{"formula": "SnI₂", "sg": "R3̄m, No. 166", "xc": "HSE06@PBE", "calculated E_gap [eV]": 2.28, "measured": "SnI2 (C2/m): optical gap 2.57 eV (the direct exciton band, at 13 K, by polarised reflectivity, on a single crystal)"}
{"formula": "tetragonal TlS", "sg": "I4/mcm, No. 140", "xc": "LAK", "calculated E_gap [eV]": 1.06, "measured": "band gap 0.9 eV"}
{"formula": "ordered Mg₀.₅Cd₀.₅SiAs₂", "sg": "I4̄, No. 82", "xc": "DFT-PBEsol", "calculated E_gap [eV]": 1.11}
{"formula": "In₂Te₃", "sg": "R3̄m, No. 166", "case": "freestanding sheet, 1 layer", "xc": "PBEsol+D3(BJ)", "calculated E_gap [eV]": 0.00, "measured": "bulk In2Te3 (F-43m): band gap 1.2 eV"}
{"formula": "NbN", "sg": "P-62m", "xc": "RPBE", "calculated E_gap [eV]": 0.00, "measured": "NbN (phase not stated): band gap 0 eV (a metal, no gap)"}
{"formula": "BeCd₄Se₂Te₃(010) surface", "sg": "Cm, No. 8", "case": "6.5 Å film", "xc": "DFT-r2SCAN", "calculated E_gap [eV]": 2.04}
{"formula": "NaBiS2", "sg": "R-3m", "case": "(11-20) surface, 4.0 Å film", "xc": "DFT-HSE06", "calculated E_gap [eV]": 3.09, "measured": "NaBiS2 (alloy, Fm-3m): band gap 1.4 eV (nanostructure, optical absorption)"}
{"formula": "LaNdZr2O7", "sg": "Imma", "xc": "DFT-PBEsol", "calculated E_gap [eV]": 0.33}